Computed values

orthorhombic LaInO₃; PBEsol; average volume per atom 14 A^3/atom [experimental value: volume 13.97 Å³/atom (295 K, diffraction)]
monoclinic Ge₂Bi₂STe₄ (space group Cm, monoclinic); HSE06; calculated band gap 0.7 eV
tetragonal Mg₂Co₃Cu₃C₂ (space group P4̄m2, tetragonal); SCAN; DOS near E_F (about ±0.2 eV) 0.528 states/eV per atom
tetragonal Mn₂FeCo₉ (space group P4/mmm, tetragonal); MEAM (force field); lowest Γ-point phonon frequency excluding acoustic modes (imaginary reported as negative) 97.68 cm-1